DFT results

formula  space group  system  functional  remark  result  experimental value
TiLiSiN₃  Cc, No. 9  -  r²SCAN  -  V/N 10.9 Å³/atom  -
Y3TaS7  P63mc  -  r²SCAN  -  V/N 22.5 Å³/atom  -
AuPd₄Hf₉ (001)  P4/mmm, No. 123  same facet, different termination  r²SCAN  -  surface energy per unit area 1.74 J/m^2  -
IrGa₂Cu₃O₆  C2/m, No. 12  -  r2SCAN+U  -  V/N 11.3 Å³/atom  -
ZrNiGe  Pnma  (201) surface, no spin  r2SCAN+rVV10  -  surface energy per unit area 2.39 J/m^2  -
PbPd₄P₈  P1̄, No. 2  -  r²SCAN  -  density ρ 5.99 g cm⁻³; decomposition energy ΔEd (compound minus competing phases) 68 meV atom⁻¹; cohesion energy 3.96 eV atom⁻¹  -
FeGaSi  Pmmm  -  r2SCAN+rVV10  -  bulk modulus K 123 GPa  -
W₈MnCu₆PbO₃₂  P1, No. 1  -  r2SCAN+U  -  highest magnetic moment on any atom 4.22 μ_B; magnetisation μ0M 0.00 T; E(lowest non-FM order) − E(FM) -6 meV per magnetic atom  -
Ca₂LiICl₃F (001)  P1̄, No. 2  -  r2SCAN+rVV10  -  valence band maximum below the vacuum level 7.60 eV  -
CuNi₃O  Pm3̄m, No. 221  -  r²SCAN  -  V/N 10.5 Å³/atom  -
Sn₂CuIr  P3̄m1, No. 164  -  r2SCAN+rVV10  -  magnetic moment per atom 0.00 Bohr magnetons per atom  -
AsO₂  Pnma, No. 62  -  r2SCAN+rVV10  -  formation enthalpy -1.28 eV atom⁻¹  As2O4 (phase not stated): formation enthalpy -734.3 kJ/mol (298 K)
RhBi2  Pa-3  -  r2SCAN+rVV10  -  V/N 24.4 Å³/atom  RhBi2 (P21/c): volume 24.14 Å³/atom (diffraction)
Co₂NS₄  Pca2₁, No. 29  -  r2SCAN+rVV10  -  formation enthalpy -0.41 eV atom⁻¹  -
Ca₉ZnAs₆O₂₆  P1, No. 1  -  r2SCAN+rVV10  -  bulk modulus K 71 GPa  -
Ca₃TeO₆  R3, No. 146  -  r²SCAN  -  V/N 13.4 Å³/atom  -
π-SnSe  P213  interstitial H  the study of a defect (r2SCAN+rVV10, against HSE06's band edges)  -  defect formation energy at mid-gap under the most favorable growth conditions 1.53 eV  -
Ir₇Sc₄As₆  Im3̄m, No. 229  -  r²SCAN  -  magnetic moment per atom 0.00 Bohr magnetons per atom  -
Ti₂Au₂AgNaO₆  C2, No. 5  -  r²SCAN  -  magnetic moment per atom 0.00 Bohr magnetons per atom  -
Zr₃O  P321, No. 150  -  PBEsol  -  shear modulus G 62 GPa; modulus of elasticity in tension 161 GPa  -
Be₂Ti₄C₅  P3̄m1, No. 164  -  r²SCAN  -  calculated VBM–CBM gap 0.00 eV  -
GaLiCs₂As₂  Pmma, No. 51  -  HSE06+D3  -  V/N 29.8 Å³/atom  -
SnNiMnLi  F4̄3m, No. 216  -  r²SCAN  -  V/N 14.2 Å³/atom  -
ordered CuIn₀.₇₅Al₀.₂₅Se₂  P1, No. 1  -  r2SCAN+rVV10  -  magnetic moment per atom 0.00 Bohr magnetons per atom  -
LiIn2AsSe2  I-4m2  (116) surface  r2SCAN+rVV10  -  surface energy per unit area 0.60 J/m^2  -
BeGeN₂  P4̄m2, No. 115  -  HSE06  -  calculated Eg (direct) 4.36 eV; calculated Eg (with SOC) 4.36 eV  BeGeN2 (Pmc21): band gap 4.9 eV (powder, diffuse reflectance)
(C3AsN3F8)3(C3AsN3IF7)  P1  -  rev-vdW-DF2  -  V/N 14.1 Å³/atom  -
Nb₉Cr₃S₁₆ (001)  P2₁, No. 4  -  r²SCAN  -  vacuum work function 4.67 eV  -
HfOs₂Si  Fm3̄m, No. 225  -  r²SCAN  -  formation enthalpy -0.52 eV atom⁻¹  -
CoGaAl2  P42/mnm  (111) surface  r²SCAN  on the Ga2Al side of (111), nearest to Co  r2SCAN H₂(g) dissociative chemisorption barrier 0.11 eV  -
In₂BeS₄  I4̄, No. 82  -  HSE06  -  formation enthalpy -0.80 eV atom⁻¹  -
Na2Th2Ir5Si5  Amm2  -  r2SCAN+rVV10  -  shear modulus G 57 GPa; modulus of elasticity in tension 146 GPa  -